When Ba2SrHf3O9 (space group Cmmm) is calculated with r2SCAN, the electron effective mass m* is 0.48 m0.
When substitutional Cu on the Mn site (8-fold site) in Fe2CoMn2 (space group I4mm) (1 of 10 replaced) is calculated with PBEsol, the a-axis length is 2.764 angstrom, the lattice parameter c is 14.21 angstrom, the mean dopant–neighbour distance over the 8 closest atoms is 2.470 angstrom and the relative change in mean atomic volume is -0.503 %.
We ran HSE06@PBE on a two-dimensional structure of SiSSe (remark: doubtful) and found that its IP is 6.47 eV.
When the (100) surface plane of ordered InAs0.4Sb0.6 (space group I-4m2) (slab thickness = 4.6 Å) is calculated with PBE, the EA is 3.95 eV.
When the (10-10) surface plane of PbSnS2 (space group R-3m) (slab thickness = 5.9 Å) is calculated with HSE06@PBE, the calculated electronic band gap is 0.98 eV. As measured, bulk PbSnS2 (Pnma) has an optical gap of 1.05 eV.
When In3SbBi2 (space group P3m1) is calculated with revPBE, the bulk modulus B0 is 30 GPa.
We ran SevenNet-l3i5 (machine-learned potential) on Li4MnVCo2P4 (space group I-42m) and found that its Voigt–Reuss–Hill shear modulus is 40.77 GPa, its aggregate Young's modulus Y (VRH) is 103.3 GPa, its maximum zone-centre vibrational frequency of the computational cell is 402.1 cm-1, its Li2MnCoP2–Li2VCoP2 mixing energy (P-4m2 endmembers as reference) is -2.173 meV atom⁻¹, its VRH Poisson's ratio is 0.267 and its speed of sound (longitudinal, polycrystalline) is 5.836 km/s.
When NaCl-type cadmium telluride is calculated with r2SCAN, the average volume per atom is 28.2 Å^3/atom. Experimentally, CdTe (F-43m) has a volume of 34.01 Å³/atom (diffraction).